{"formula": "Li₂SrPbP₂", "sg": "P3̄m1, #164", "xc": "PBEsol", "remark": "doubtful: the gap is so narrow that the bands may be inverted", "reciprocal of the direction-averaged inverse hole effective mass [m0]": 0.204}
{"formula": "IGZO", "sg": "R3m, #160", "case": "under uniaxial strain of +2% in the [0001] direction", "xc": "PBEsol0", "computed lowest direct band-gap energy E_dir [eV]": 3.528, "experimental value": "unstrained InGaZnO4 (R-3m): band gap 3.27 eV (powder, optical gap)"}